## ordered Si0.5Ge0.5 [C2/c, no. 15], (1 1 0) surface plane, H-capped slab of thickness 9.9 Å
GGA-PBEsol results
electron affinity: 3.47 eV

## MgZnO2 [C2/m], neutral Mg-on-Zn antisite, 32-atom cell, from the pure elements
GGA-PBE results
formation energy: -2.88 eV

## germanium(II) sulfide (GeS) [R3m, no. 160], 2D slab, 3-layer
LDA results
remark: doubtful
electron affinity: 5.58 eV
experiment: GeS (Pnma): electron affinity = 4.11 eV (photoemission ionisation energy minus band gap)

## zinc-blende GaSb [F-43m]
PBE0 results
calculated widest gap near the Fermi level: 1.385 eV
calculated gap between filled and empty levels: 1.385 eV
experiment: band gap = 0.67 eV

## γ-lithium aluminium oxide, (0 0 1) surface plane, 4.7 Å thick layer
PBE+D3 results
electron affinity: 2.63 eV

## TaZr2HfS8, Y incorporated on the Zr sublattice (site 1 of 2) in a sheet, substitution level 1/4
GGA-PBEsol results
density of states within about 0.4 eV of the Fermi level: 0.194 states/eV per atom

## ordered MoS0.25Se1.75 [P3m1, no. 156], neutral Se vacancy defect (site 1 of 7), 36 atoms per supercell, pure elements as reference
LDA results
remark: doubtful: it includes the strain energy of another functional's geometry
formation energy: 3.35 eV

## YCrO3 [Pnma], (100) surface, 11.0 Å film
GGA-PBEsol results
remark: not the ground state
mean distance to the nearest neighbour: 1.985 Å
distance between the film's outermost nuclei: 10.05 Å
shortest distance between two atoms: 1.864 Å

## Y2O3 [R-3c], (0001) surface, 14.9 Å film
GGA-PBEsol results
mean distance to the nearest neighbour: 2.179 Å
distance between the film's outermost nuclei: 13.57 Å
shortest distance between two atoms: 2.054 Å

## alpha-cristobalite SiO2 [P41212], (001) surface, 6.9 Å film
LDA results
surface energy: 2.28 J/m2
experiment: SiO2 (amorphous): mean surface energy = 0.27 J/m² (surface enthalpy)

## hafnium(III) nitride (HfN) [P63/mmc, no. 194], (10-10) surface plane, 5.4 Å thick layer
GGA-PBE results
density of states within about 0.2 eV of the Fermi level: 0.329 states/eV per atom

## Zr2HfN3 [P-6m2, no. 187]
optB88-vdW results
density of states within about 0.4 eV of the Fermi level: 0.255 states/eV per atom

## NbTaO5 [C2/m, no. 12]
SevenNet-l3i5 (machine-learned potential) results
energy of mixing from Ta2O5 and Nb2O5 in the Cmmm structure: -1.569 meV/atom

## SnGeSi4O12 [C2]
mBJ results
calculated band gap: 5.74 eV

## MnTe [P63/mmc], (11-20) surface, 4.1 Å film
HSEsol results
remark: not the ground state
largest spin moment on one atom: 4.463 μB

## Pt3SSe5 [Cm, no. 8], 2D slab, layer number N = 1
PBE+D3(BJ) results
cleavage energy: 0.64 J/m2